Computed values

compound & space group & system & functional & remark & result & experimental value \\
\hline
Zr₂CO & R3̄m & at 7.5 GPa & DFT-LDA & - & V/N 11.7 Å³/atom & - \\
rutile hafnium(IV) oxide & - & - & SevenNet-l3i5+D3(BJ) (machine-learned potential) & - & V/N 12.6 Å³/atom & HfO2 (P21/c): volume = 11.53 Å³/atom (diffraction) \\
Hf₃Si₃N₈ & R3̄m & - & PET-MAD-S 1.6 (machine-learned potential) & - & minimum optical phonon frequency ω_min at the Γ point (imaginary modes negative) -80.21 cm⁻¹ & - \\
CoPt₂Ni₉ & P4/mmm & - & DFT (PBEsol) & - & net magnetic moment μ 0.72 μ_B/atom & - \\
CsRbFCl & P4mm & +0.5% uniaxial strain along [110] & SevenNet-l3i5 (machine-learned potential) & - & V/N 35.7 Å³/atom & - \\
Nb2WCN2 & Cm & - & SevenNet-l3i5 (machine-learned potential) & - & V/N 11.1 Å³/atom & - \\
Na₂ZnO₂ & Ibam & - & HSE06@PBE & - & calculated band gap 3.02 eV & - \\
InAl3P2As2 & Pmm2 & +1.6% uniaxial strain along [100] & GFN1-xTB (tight binding) & - & energy relative to the unstrained structure 1.220 meV atom⁻¹; stress along the uniaxial loading direction (positive for tension) 1.086 GPa & - \\
VNiSi & F4̄3m & - & DFT (PBE) & - & mean density of states in a window of roughly ±0.2 eV centred on E_F 1.318 states/eV per atom; Fermi velocity averaged over the Fermi surface 1.433 10⁵ m/s; spin polarization near the Fermi level 79.16 %; maximum spin magnetic moment on a single atom 0.729 μB & - \\
MoReS2Te2 & Imm2 & +1% biaxial strain in the (010) plane & r2SCAN meta-GGA & - & maximum first-shell Re–neighbour separation r_max 2.353 Å; out-of-plane strain ε_⊥ for the (010) orientation -0.878 % & - \\
TiCoNi₂Si₄ & Pm & - & DFT (PBEsol) & - & V/N 12.5 Å³/atom & - \\
HfV₃O₈ & Cm & - & revPBE & - & mean density of states in a window of roughly ±0.4 eV centred on E_F 0.369 states/eV per atom; spin polarization near the Fermi level 97.14 %; maximum spin magnetic moment on a single atom 1.178 μB & - \\
Ta₂O₅ (ditantalum pentoxide) & Pmmn & +1.5% uniaxial strain along [010] & PET-OMAD-S (machine-learned potential) & - & V/N 13.9 Å³/atom & unstrained Ta2O5 (Pmmm): volume = 12.73 Å³/atom (diffraction) \\
Mg2GeO2Se2 & Cm & - & DFT (PBEsol) & - & formation energy per atom -1.46 eV per atom & - \\
KAlZr₂O₆ & Amm2 & - & DFT (PBEsol) & - & crystal density 3.175 g/cm^3; avg. NN distance r_NN 1.961 Å; a 7.245 Å; cell parameter along the b axis 5.678 Å; lattice parameter c 8.759 Å; average first-shell bond length around the Al site 1.823 Å & - \\
Sc₂O₃ (scandium sesquioxide) & Fdd2 & - & PBE+D3(BJ) & - & V/N 11.1 Å³/atom & Sc2O3 (Ia-3): volume = 11.80 Å³/atom (diffraction) \\
TiWN₂ & P4/mmm & - & DFT (PBE) & - & V/N 10.0 Å³/atom & - \\
Ge₄SSe₃ & Cm & - & r2SCAN meta-GGA & doubtful: it includes the strain energy of another functional's geometry & relative energy E_rel (reference: Pm ordering) -0.653 meV atom⁻¹ & - \\
AgO₄I & I4̄2m & - & vdW-DF & - & calculated band gap 0.15 eV & AgO4I (I41/a): band gap = 1.69 eV (direct) \\
BaPbZr2O6 & Pmm2 & - & DFT (PBE) & doubtful & orientationally averaged effective hole mass (harmonic average) 1.721 mₑ & - \\
CsKFCl & P4/mmm & - & DFT (PBEsol) & - & minimum optical phonon frequency ω_min at the Γ point (imaginary modes negative) -108.0 cm⁻¹ & - \\
AlBNP & P-6m2 & - & DFT-LDA & - & elastic constant C44 8.82 GPa; polycrystalline Poisson's ratio ν (Hill average) 0.247 & - \\
BAl₂Sb₃ & I4̄m2 & - & r2SCAN meta-GGA & without LO-TO splitting & highest Γ-point phonon frequency 508 cm⁻¹ & - \\
AuPS4 & I-4 & - & PET-OMAD-S (machine-learned potential) & doubtful: it relaxed to a cell whose proportions differ from the given one's by over 8% & Hill shear modulus 16.81 GPa; E_VRH 41.23 GPa; elastic constant C11 63.45 GPa; elastic constant C12 0.37 GPa; elastic constant C13 20.50 GPa; elastic constant C33 25.70 GPa & - \\